Calculated properties

cubic yttrium thallium zinc phosphide (Y3TlZnP4) (space group P-43m), +1.6% equibiaxial strain in (001) | PBE | crystallographic density Dx 3.952 g/cm³ | average nearest-neighbor distance 2.648 angstrom | shortest Zn–neighbor distance in the first coordination shell 2.496 angstrom | longest Zn bond length in the first coordination shell 2.496 angstrom | relative change in the (001) interplanar spacing -1.569 %
hexagonal SnO2 (tin(IV) oxide) (space group P6_3/mmc) | PBEsol | cell volume per atom 28.8 A^3/atom; vs experiment: SnO2 (P42/mnm): volume 11.91 Å³/atom (diffraction)
monoclinic yttrium aluminum nitride (YAl2N3) (space group Cm) | PBE | crystallographic density Dx 3.985 g/cm³ | average nearest-neighbor distance 1.956 angstrom | lattice parameter along the a axis 12.05 angstrom | b-axis length 3.335 angstrom | c 7.858 angstrom | β (conventional cell) 102.6 deg
ordered W0.5Mo0.5S2, two-dimensional structure, +3% equibiaxial in-plane strain | HSE06@PBE | valence band maximum below the vacuum level 5.87 eV
monoclinic ordered Ge0.25Si0.75 (space group P2/m), biaxially strained by +2.4% in the (001) plane, cell otherwise fixed | Tersoff (force field) | total energy per atom referenced to zero strain 15.65 meV atom⁻¹ | average in-plane stress (σxx + σyy)/2 (tensile > 0) 4.806 GPa
cubic nickel tungsten antimonide (Ni2WSb) (space group Fm-3m) | PBE | lowest zone-center optical phonon frequency (negative if imaginary) 108.4 cm-1
Zr2Ti3N5 (space group C2/m), +0.75% biaxial strain in the (001) plane | PET-OMAD-S (machine-learned potential) | total energy per atom referenced to zero strain 1.675 meV atom⁻¹ | average in-plane stress (σxx + σyy)/2 (tensile > 0) 3.450 GPa
hexagonal molybdenum rhenium selenide (MoReSe4) (space group P-6m2), with the lattice vectors of MoReS4 | LDA | average DOS within approximately ±0.2 eV of the Fermi level 0.439 states/eV per atom
monoclinic hafnium tantalum carbide (HfTa5C6) (space group C2/m) | SevenNet-0 (machine-learned potential) (remark: without LO-TO splitting) | maximum zone-center phonon frequency (no LO-TO splitting) 635 cm-1
orthorhombic zirconium niobium silicide (ZrNbSi4) (space group Amm2) | revPBE | E_f -0.50 eV/atom
orthorhombic barium vanadium niobium oxide (BaV2Nb2O9) (space group Cmc2_1) | r²SCAN | net spin moment 0.29 μB per atom
Sn (space group Fm-3m), -2.4% uniaxial strain along [111] | PW91 | average DOS within approximately ±0.2 eV of the Fermi level 0.529 states/eV per atom | ⟨vF⟩ 14.90 10⁵ m/s